Calculated properties

1. ZnFeF5 (P21/c): HSE calculated lowest direct bandgap 4.87 eV
2. BeYCsF6 (#11): HSE calculated lowest direct bandgap 9.84 eV, calculated band gap in the presence of spin-orbit coupling 9.82 eV
3. half-Heusler BiNiY (#216): HSE calculated lowest direct bandgap 1.19 eV, calculated band gap in the presence of spin-orbit coupling 0.16 eV, calculated minimum direct band gap with spin-orbit coupling 0.86 eV
4. Na2SbB3O8 (#14): HSE calculated lowest direct bandgap 5.85 eV, calculated band gap in the presence of spin-orbit coupling 5.85 eV, calculated minimum direct band gap with spin-orbit coupling 5.85 eV
5. UBaTe6 (#14): HSE calculated lowest direct bandgap 1.37 eV
6. V4Mn3Cs3O16 (#2): r²SCAN+U calculated lowest direct bandgap 1.06 eV
7. Zr4AmGd3O14 (#166): r²SCAN calculated lowest direct bandgap 0.92 eV, calculated band gap in the presence of spin-orbit coupling 0.81 eV
8. BiLaO2S (#11): HSE calculated lowest direct bandgap 3.69 eV, calculated band gap in the presence of spin-orbit coupling 3.03 eV, calculated minimum direct band gap with spin-orbit coupling 3.31 eV
9. C11H10F2O2 (P-1): HSE calculated lowest direct bandgap 3.36 eV, calculated band gap in the presence of spin-orbit coupling 3.30 eV
10. Ti3Pt4Bi2Sb2 (I-42m): HSE calculated lowest direct bandgap 1.60 eV, calculated band gap in the presence of spin-orbit coupling 0.91 eV, calculated minimum direct band gap with spin-orbit coupling 1.50 eV
11. RbYS2 (R-3m): HSE calculated lowest direct bandgap 4.00 eV, calculated band gap in the presence of spin-orbit coupling 3.23 eV [measured: RbYS2 (R-3m): band gap 4.04 eV (doped, band edge in photoluminescence excitation)]
12. Na2Zn(SO4)2·4H2O (#14): HSE calculated lowest direct bandgap 7.02 eV, calculated band gap in the presence of spin-orbit coupling 6.92 eV